First-principles data

At the PET-MAD-S 1.6 (machine-learned potential) level, Ag2TaNbO6 in R3 (+3% biaxial strain in the (0001) plane) shows a volume of 12.5 Å³ per atom.
At the r²SCAN+rVV10+SOC level, InSbSTe2 in R3m shows a volume of 29.2 Å³ per atom.
At the PET-OMAD-S (machine-learned potential) level, HfSiO₄ in Cmmm shows a volume of 10.1 Å³ per atom. Measurements on HfSiO4 (I41/amd) find a volume of 10.73 Å³/atom (diffraction).
At the SevenNet-0 (machine-learned potential) level, Mg5ZnO6 in Cm shows a volume of 11.4 Å³ per atom.
At the optB86b-vdW level, Zintl phase NaTl (+3% isotropic strain within the (110) plane) shows a volume of 27.8 Å³ per atom. Experimentally, unstrained NaTl (Fd-3m) has a volume of 25.97 Å³/atom (diffraction).
According to LDA, K₂Se₃ in Cmc2₁ (-2% isotropic strain within the (010) plane) has a volume of 26.8 Å³ per atom. Measurements on unstrained K2Se3 (Cmc21) find a volume of 30.89 Å³/atom (diffraction).
At the LDA level, Ba3SrNb2O9 in P-3m1 (-1.5% biaxial strain in the (0001) plane) shows a volume of 14.9 Å³ per atom. In experiments on unstrained Ba3SrNb2O9 (P63/mmc), the volume is 16.33 Å³/atom (diffraction).
At the PBE level, ordered IrAl₀.₂₅Ga₀.₇₅ in Im3̄m shows a volume of 14.2 Å³ per atom.